First-principles data

At the r2SCAN meta-GGA level, Ga3AlP2Sb2 [P3m1] shows a density of 4.602 g/cm³, a mean distance to the nearest neighbour of 2.462 Å, a lattice constant a of 4.089 Å, a lattice constant c of 13.50 Å and a mean distance from the P site to its 4 nearest neighbours of 2.444 Å. At the PET-OMat-S (machine-learned potential) level, SnSi₃ [Pmmn] (-3% uniaxial strain along [010]) shows an energy relative to the unstrained cell of 8.494 meV/atom and a uniaxial stress, positive in tension of -3.780 GPa. At the DFT (PBEsol) level, Li₂AcBSe₃S [Cm] shows a mean electron effective mass of 0.42 electron masses. According to r2SCAN meta-GGA, calcium pyrovanadate (Ca₂V₂O₇) [P1̄] (-1.5% uniaxial strain along [010]) has a lattice constant a of 6.666 Å, a lattice constant b of 6.840 Å, a lattice constant c of 7.027 Å, a density of 3.418 g/cm³, a mean distance to the nearest neighbour of 1.815 Å and a shortest distance from V to its first shell of neighbours of 1.649 Å. In the lab, Ca2V2O7 (P-1) shows a = 6.667, b = 6.92, c = 7.016 Å (X-ray diffraction, on the paper's own axes). According to r2SCAN meta-GGA, Al₅P₄Sb [Imm2] (on the lattice of Ga5P4Sb) has a mean distance to the nearest neighbour of 2.387 Å and a mean distance from the Al site to its 4 nearest neighbours of 2.421 Å. At the PBEsol+D3 level, antiperovskite Sr₃SnO [Pm3̄m] (+0.8% uniaxial strain along [001]) shows a volume of 26.1 Å³ per atom. At the GW (G0W0 from r²SCAN) level, Ag₂HgGeS₃Te [Cm] (remark: doubtful) shows a calculated band gap of 0.74 eV. According to PET-OMat-S (machine-learned potential), AuCuInGaSe₄ [I4̄] has a bulk modulus of 55 GPa. At the r2SCAN meta-GGA level, In₂SbSe [P4/mmm] (on the lattice of In2SbTe) shows a density of states within about 0.2 eV of the Fermi level of 0.360 states/eV per atom and a mean Fermi velocity of 9.018 10⁵ m/s. According to DFT-LDA, RbPBr₆ [C2/m] (on the lattice of RbPCl6) has a density of states within about 0.2 eV of the Fermi level of 0.153 states/eV per atom. At the optB88-vdW level, NbZr₂C [Cmcm] (+3% biaxial strain in the (010) plane, other dimensions held) shows a density of states within about 0.2 eV of the Fermi level of 0.968 states/eV per atom. According to r2SCAN meta-GGA, Hf₄AuGaN₂ [P6̄m2] has a resistivity at 300 K of 30.1 μΩ cm. At the DFT-LDA level, MgBeSe₂ [P4̄m2] shows a shear modulus (Hill average) of 26.57 GPa, a Young's modulus (Hill average) of 70.15 GPa, a highest zone-centre vibration of the computed cell of 517.1 cm⁻¹, a Poisson's ratio (Hill average) of 0.320, a longitudinal speed of sound in a polycrystal of 5.111 km/s and a transverse speed of sound in a polycrystal of 2.630 km/s. At the r2SCAN meta-GGA level, LuTaS₄ [C2/c] shows a volume of 21.0 Å³ per atom. At the MACE-MPA-0 (machine-learned potential) level, Ti₂Nb₂CN₃ [Amm2] shows a bulk modulus of 295 GPa. At the rSCAN level, Ti₃InGa₂ [P4/mmm] shows a calculated band gap of 0.00 eV. At the HSE06 hybrid DFT level, Ca₅SSe₄ [Immm] shows a calculated smallest direct gap of 3.308 eV and a hole mass (harmonic mean over directions) of 0.424 m_e. According to DFT (PBEsol), Y₅InN₆ [P2/m] has a calculated band gap of 0.56 eV. According to PET-OMAD-S (machine-learned potential), InB₅Sb₆ [P3m1] has a formation energy of 0.38 eV per atom. According to AM05, indium(III) nitride (InN) (-2.4% uniaxial strain along [11-20], other dimensions held) (remark: doubtful: the result may have an error that comes from the set-up or the analysis; without LO-TO splitting) has a highest zone-center phonon frequency of 585 cm⁻¹. In experiments on InN (F-43m), the highest zone-centre phonon is 457 cm⁻¹ (film, Raman scattering). According to DFT (PBEsol), HfW₃ [P4/mmm] has a formation energy of 0.07 eV per atom. According to HSE06 hybrid DFT, Nb₃V₂Cr [Cmmm] (remark: without LO-TO splitting) has a highest zone-center phonon frequency of 281 cm⁻¹. At the r2SCAN meta-GGA level, KRbMg₂Ag₂Te₄ [C222] shows a calculated band gap of 1.99 eV. According to DFT-LDA, Sc₄AuZn₃ [P4/mmm] (remark: doubtful: it includes the strain energy of another functional's geometry) has a formation energy of -0.47 eV per atom. According to r2SCAN meta-GGA, LaYCN₂O₂ [P3m1] (remark: doubtful) has a mean electron effective mass of 1.52 electron masses. According to DFT-LDA, SnPb₃Ge₄ [P3m1] (remark: without LO-TO splitting) has a highest zone-center phonon frequency of 250 cm⁻¹. According to PBEsol+DMFT, PdPtTe₂ [Pmmm] has a largest lasting moment of a d shell in the paramagnet of 0.017 μB, a largest instantaneous moment of a d shell of 0.701 μB and a mass enhancement of the quasiparticles of 1.010. According to r2SCAN meta-GGA, WPt₂ [I4/mmm] (on the lattice of TaPt2) has a density of states within about 0.2 eV of the Fermi level of 0.571 states/eV per atom and a mean Fermi velocity of 2.289 10⁵ m/s. According to HSEsol, zinc(II) sulfide (ZnS) [P3m1] has a calculated band gap of 3.25 eV. In the lab, ZnS (sphalerite, F-43m) shows a band gap of 3.6 eV (at Γ). At the r2SCAN meta-GGA level, GaSeS [Pmna] shows a lowest optical phonon at the zone centre (negative if imaginary) of 47.52 cm⁻¹, a mean lattice thermal conductivity at 300 K of 2.517 W/(m K) and a mean lattice thermal conductivity at 300 K with a single isotope of each element of 2.541 W/(m K). According to r2SCAN meta-GGA, Cs₃Au₂I [Immm] (-2% uniaxial strain along [001]) (remark: without LO-TO splitting) has a highest zone-center phonon frequency of 83 cm⁻¹. At the HSE06 hybrid DFT level, Hf₂MoPt [P4/mmm] shows a density of states within about 0.4 eV of the Fermi level of 0.505 states/eV per atom.